Calculated properties

Q: What does r²SCAN give for WSn8Al15O32 in P1?
A: The largest atomic magnetic moment is 0.83 Bohr magnetons and the magnetization is 0.04 T.

Q: What does r²SCAN+rVV10 give for Hf3CrS8 in R-3m (remark: the magnetic order is undecided)?
A: The largest atomic magnetic moment is 2.63 Bohr magnetons, the magnetization is 0.00 T, the modulus of the electron spin polarization P(E_F) is 0.00 % and the energy of the lowest non-ferromagnetic order relative to the ferromagnetic state is -1 meV per magnetic atom.

Task: estimate the r²SCAN result for SnGd3N in Pm-3m (remark: the magnetic order is undecided).
Answer: largest atomic magnetic moment 7.00 Bohr magnetons, magnetization 0.00 T, modulus of the electron spin polarization P(E_F) 0.00 % and energy of the lowest non-ferromagnetic order relative to the ferromagnetic state -3.6 meV per magnetic atom

As measured, WNiO4 (P2/c) has an ordered moment of 2.25 μB (for Ni, by neutron diffraction, on a single crystal).
Q: What does r²SCANh give for wolframite-type WNiO4?
A: The largest atomic magnetic moment is 1.70 Bohr magnetons, the magnetization is 0.00 T and the energy of the lowest non-ferromagnetic order relative to the ferromagnetic state is -10 meV per magnetic atom.

Task: estimate the r²SCAN+rVV10 result for PdB12S11O54 in P1.
Answer: largest atomic magnetic moment 0.97 Bohr magnetons and magnetization 0.03 T

As measured, V3O5 (P2/c) has an ordered moment of 1.05 μB (for V, 1.5 K, neutron powder diffraction).
Q: What does r²SCAN+U+rVV10 give for V3O5 in P2/c?
A: The largest atomic magnetic moment is 1.52 Bohr magnetons, the magnetization is 0.71 T and the energy of the lowest non-ferromagnetic order relative to the ferromagnetic state is 9 meV per magnetic atom.

Task: estimate the r²SCANh result for Ti15ScO32 in P-4m2 (remark: the magnetic order is undecided).
Answer: largest atomic magnetic moment 0.22 Bohr magnetons and magnetization 0.02 T

Task: estimate the r²SCAN+U result for NiCu8Sr7O16 in Cm (remark: the magnetic order is undecided).
Answer: largest atomic magnetic moment 1.70 Bohr magnetons, magnetization 0.06 T and energy of the lowest non-ferromagnetic order relative to the ferromagnetic state -66 meV per magnetic atom

Q: What does r²SCAN give for Mn3N in P6322?
A: The largest atomic magnetic moment is 3.11 Bohr magnetons, the magnetization is 0.00 T, the modulus of the electron spin polarization P(E_F) is 0.00 % and the energy of the lowest non-ferromagnetic order relative to the ferromagnetic state is -100 meV per magnetic atom.

Q: What does HSE06 give for CuAs2O6 in C2/m?
A: The largest atomic magnetic moment is 0.81 Bohr magnetons, the magnetization is 0.00 T and the energy of the lowest non-ferromagnetic order relative to the ferromagnetic state is -6 meV per magnetic atom.

Q: What does r²SCAN+U give for MnNi12Ca7O32 in Cm (remark: the magnetic order is undecided)?
A: The largest atomic magnetic moment is 4.01 Bohr magnetons, the magnetization is 0.10 T and the energy of the lowest non-ferromagnetic order relative to the ferromagnetic state is 0.0 meV per magnetic atom.

Q: What does r²SCAN give for Ni5O12As2 in C2/m?
A: The largest atomic magnetic moment is 1.37 Bohr magnetons, the magnetization is 0.00 T, the modulus of the electron spin polarization P(E_F) is 95 % and the energy of the lowest non-ferromagnetic order relative to the ferromagnetic state is -17 meV per magnetic atom.

Q: What does GGA-PBEsol give for CoFe3Nb2 in P63/mmc (remark: the magnetic order is undecided)?
A: The largest atomic magnetic moment is 1.15 Bohr magnetons, the magnetization is 0.00 T, the modulus of the electron spin polarization P(E_F) is 0.00 % and the energy of the lowest non-ferromagnetic order relative to the ferromagnetic state is -4 meV per magnetic atom.

Q: What does r²SCAN+rVV10 give for AlCo2Fe2 in R-3m?
A: The largest atomic magnetic moment is 2.82 Bohr magnetons, the magnetization is 1.71 T, the modulus of the electron spin polarization P(E_F) is 24 % and the energy of the lowest non-ferromagnetic order relative to the ferromagnetic state is 179 meV per magnetic atom.

Task: estimate the HSEsol result for RuSn11O24 in Pmmm.
Answer: largest atomic magnetic moment 1.20 Bohr magnetons, magnetization 0.00 T and energy of the lowest non-ferromagnetic order relative to the ferromagnetic state -3 meV per magnetic atom

Q: What does r²SCAN+rVV10 give for La3SnSi in Cmmm?
A: The largest atomic magnetic moment is 0.12 Bohr magnetons, the magnetization is 0.00 T, the modulus of the electron spin polarization P(E_F) is 0.00 % and the energy of the lowest non-ferromagnetic order relative to the ferromagnetic state is -40 meV per magnetic atom.